Cr3NbN4 [P4/mmm], on the lattice of Ti3NbN4; revPBE; net spin moment 1.04 μ_B/atom
InS [R3m]; SevenNet-l3i5+D3(BJ) (machine-learned potential); mean atomic volume 26.7 Å³ per atom; vs measured: InS (Pnnm): volume 23.29 Å³/atom (diffraction)
Sr3Fe2O5 [Immm]; PBE+U; mean atomic volume 15.0 Å³ per atom
GaAl2As3 [I-4m2]; DFT (LDA); calculated bandgap 1.10 eV
AlB3N2As2 [Pmm2], at 4 GPa; rev-vdW-DF2; effective mass of electrons 0.42 m_0
CdHgS2 [P3m1], P3m1 order with 50% unlike pairs; Stillinger-Weber (force field); mean atomic volume 25.0 Å³ per atom
GeHfO4 [P-3m1], P3m1 order with 25% unlike pairs; DFT (r2SCAN); mean atomic volume 24.8 Å³ per atom; vs measured: GeHfO4 (I41/a): volume 10.34 Å³/atom (diffraction)
Cd2P2O7 [C2/m]; DFT-PBEsol; direction-averaged hole mass m_h (harmonic mean) 1.444 m_0